Calculated properties

Measurements on unstrained NaCrSe2 (R-3m) find a saturation moment per atom of 0.75 μB (single crystal, in a saturating field, 2 K, SQUID magnetometry). PBE+U predicts that NaCrSe$_{2}$ [R$\bar{3}$m, no. 166] (+3% biaxial strain in the (0001) plane, other dimensions held) has a total magnetic moment per atom of 0.75 μB per atom.
Experiment gives LiHF2 (R-3m) a formation enthalpy of -938.05 kJ/mol. DFT (r2SCAN) gives LiHF$_{2}$ [R$\bar{3}$m, no. 166] a formation energy from the elements of -2.46 eV/atom.
PET-OMat-S (machine-learned potential) gives Ga$_{7}$As$_{6}$Sb [I$\bar{4}$m2, no. 119] a formation energy from the elements of -0.29 eV/atom.
revPBE gives Sr$_{2}$ZrGeO$_{6}$ [Fm$\bar{3}$m, no. 225] a volume per atom of 13.1 Å3/atom.
MACE-MPA-0+D3(BJ) (machine-learned potential) gives LaYAl$_{2}$O$_{6}$ [P4/mmm, no. 123] (+2.25% shear strain between [110] and [001]) an energy relative to the unstrained structure of -8.643 meV/atom and a shear stress τ of 3.041 GPa.
MACE-MPA-0 (machine-learned potential) predicts that cubic TbIn2Ga [Fm-3m] has a volume per atom of 25.5 Å3/atom.
DFT (PBE) predicts that rock-salt YAs (-1.5% uniaxial strain along [001]) has a calculated bandgap of 0.00 eV.
DFT (PBE) predicts that Co$_{3}$Pd$_{5}$Ni$_{2}$ [P3m1, no. 156] (+3% uniaxial strain along [11-20]) has a volume per atom of 13.5 Å3/atom.